{"formula": "Na3ScF6", "sg": "P2_1/c", "xc": "PBE", "volume [Å³/atom]": 13.8, "experiment": "volume 13.20 Å³/atom (diffraction)"}
{"formula": "EuRhC2", "sg": "Amm2", "xc": "r2SCAN+U", "energy of the trivalent state above the divalent one [eV per ion]": 0.04, "shrinkage in volume from the divalent to the trivalent state [%]": 8.6}